Calculated properties

- L12 ScAl3: DFT-LDA lattice parameter a 4.032 Å [measured: a = 4.103 Å (L12 ordered cubic, 300 K)]